First-principles data

Q: What does PBEsol give for TaZr2CGe2 (P3m1, no. 156)?
A: The density of states within about 0.2 eV of the Fermi energy is 0.738 states/eV per atom.

Task: estimate the PET-OMat-S (machine-learned potential) result for wurtzite CuCl (+2% biaxial strain in the (0001) plane).
Answer: energy difference ΔE with respect to the unstrained lattice 3.088 meV per atom and average in-plane stress (tensile positive) 1.359 GPa

Task: estimate the AM05 result for SnO2 (P3221).
Answer: elastic modulus C33 42.67 GPa, elastic modulus C44 6.26 GPa, VRH Poisson's ratio 0.322, polycrystalline longitudinal sound velocity 2.071 km s⁻¹, isotropic aggregate VS 1.060 km s⁻¹ and ΘD (elastic) 135.5 K
Measurements on SnO2 (P42/mnm) find a Poisson's ratio of 0.29 (298 K) and a transverse speed of sound of 3.75 km/s (polycrystal, ultrasonic). Measurements on SnO2 (rutile, P42/mnm) find a longitudinal speed of sound of 7.062 km/s (298 K, Hill average from single-crystal constants, ultrasonic pulse) and a Debye temperature of 563 K.

Q: What does PBE give for ordered Ta0.2Nb0.8N (R-3m, no. 166) (at 6 GPa)?
A: The a-axis lattice constant is 3.112 Å, the unit cell dimension c is 37.91 Å, the calculated density is 9.757 g/cc, the avg. NN distance rNN is 2.188 Å, the min. Ta–1NN distance is 2.175 Å and the longest Ta–neighbour distance in the first coordination sphere is 2.175 Å.

Task: estimate the PBE result for ZrSi4C5 (R3m, no. 160).
Answer: E_f -0.1 eV/atom

Q: What does PBE give for a two-dimensional (2D) nanosheet of TaWS2Se2 (+1.6% uniaxial strain in its plane, at right angles to a shortest lattice vector, other dimensions held) (remark: doubtful)?
A: The work function Φ is 5.6 eV.

Task: estimate the PBE result for intermetallic CoCuSn2 (P-6m2, no. 187) (-2% uniaxial strain along [11-20]).
Answer: density of states within about 0.2 eV of the Fermi energy 0.767 states/eV per atom, energy difference ΔE with respect to the unstrained lattice 1.524 meV per atom and σ (uniaxial, tension positive) -1.259 GPa

Task: estimate the PBE result for Ge2STe (Pm) (+1.6% biaxial strain in the (100) plane, other dimensions held).
Answer: avg. NN distance rNN 2.561 Å, min. Te–1NN distance 2.848 Å and longest Te–neighbour distance in the first coordination sphere 3.249 Å

Task: estimate the MACE-MPA-0 (machine-learned potential) result for tantalum chromium nitride (TaCr5N6) (P-6m2, no. 187).
Answer: V/N 9 Å^3/atom

Task: estimate the PBEsol result for ordered In0.8Al0.2N (C2/m, no. 12) (+1% biaxial strain in the (001) plane).
Answer: V/N 12 Å^3/atom

Q: What does PBE give for calcium magnesium antimonide (CaMg2Sb2) (P-3m1, no. 164) (+0.5% uniaxial strain along [11-20])?
A: The ε(0) is 18.

Q: What does PET-OMat-S (machine-learned potential) give for α-cristobalite SiO2 (P4_32_12, no. 96) (+2% uniaxial strain along [110])?
A: The V/N is 16 Å^3/atom.
As measured, unstrained SiO2 (P41212) has a volume of 14.27 Å³/atom (296 K, diffraction).

Task: estimate the MACE-MPA-0 (machine-learned potential) result for intermetallic MnFe3 (Pm-3m, no. 221) (+1.5% biaxial strain in the (001) plane).
Answer: lowest zone-centre optic mode frequency (negative when imaginary) 131.6 cm^-1

Q: What does PBEsol give for Nd2O2Se (P-3m1, no. 164) (+2% biaxial strain in the (0001) plane, other dimensions held)?
A: The density of states within about 0.2 eV of the Fermi energy is 5.150 states/eV per atom, the spin polarization near EF is 100 % and the maximum local spin moment is 3.028 μ_B.

Task: estimate the PBE+D3(BJ) result for Ge2CO2 (I-4m2, no. 119) (-2.4% biaxial strain in the (001) plane) (remark: without LO-TO splitting).
Answer: highest-frequency Γ mode without LO–TO splitting 812 cm^-1

Q: What does HSE03 give for Na3AsSe3 (P2_13, no. 198) (-1.2% biaxial strain in the (001) plane) (remark: doubtful: the k-points may have missed a band edge, or a crossing of bands)?
A: The computed Eg^dir is 2.736 eV.

Q: What does RPBE give for gold vanadium oxide (Au4V2O7) (P-3m1, no. 164) (remark: doubtful)?
A: The density of states within about 0.4 eV of the Fermi energy is 0.322 states/eV per atom.

Task: estimate the PET-OMat-S (machine-learned potential) result for cobalt chromium oxide (CoCrO4) (Pnma, no. 62) (+3% shear strain between [001] and [100]).
Answer: energy difference ΔE with respect to the unstrained lattice 1.027 meV per atom and shearing stress 0.825 GPa

Task: estimate the PBE result for a two-dimensional (2D) nanosheet of vanadium sulfide (VS2).
Answer: spin polarization near EF -0.81 % and maximum local spin moment 0.406 μ_B

Task: estimate the PBE result for lanthanum titanium oxide (La2Ti2O7) (Cmc2_1, no. 36) (-2.25% biaxial strain in the (001) plane).
Answer: electron effective mass 3.06 m_0

Task: estimate the PBEsol result for O3-NaScO2 (R-3m) (+4.5% biaxial strain in the (0001) plane).
Answer: lowest zone-centre optic mode frequency (negative when imaginary) 148.9 cm^-1, average ε∞ 3.946, long-wavelength index of refraction (isotropic average) 1.986 and refractive index difference ne − no -0.314

Q: What does CHGNet 0.3.0 (machine-learned potential) give for magnesium beryllium arsenide (MgBe2As2) (P-3m1, no. 164) (on the lattice of MgBe2P2)?
A: The Voigt–Reuss–Hill shear modulus is 12.21 GPa, the E_VRH is 35.12 GPa, the elastic modulus C11 is 112.4 GPa, the elastic modulus C12 is 93.21 GPa, the elastic modulus C13 is 83.07 GPa and the elastic modulus C33 is 111.3 GPa.

Task: estimate the LDA result for Sr2SnTiO6 (Pmm2).
Answer: computed electronic band gap 2.1 eV

Task: estimate the PBE result for ordered Sc0.25Ga0.25Al0.5N (Cm, no. 8) (-3% uniaxial strain along [010]).
Answer: mh* (harmonic average over directions) 1.155 m_0, energy difference ΔE with respect to the unstrained lattice 8.598 meV per atom and σ (uniaxial, tension positive) -7.834 GPa